Simulation summary

We ran HSE06@PBE on tetragonal Cs2I6PbSn [P4/m] (at a pressure of 2 GPa) and found that its calculated energy band gap is 0.6 eV. Experiment gives Cs2I6PbSn (alloy, Pnma) a band gap of 1.35 eV (film, optical absorption onset).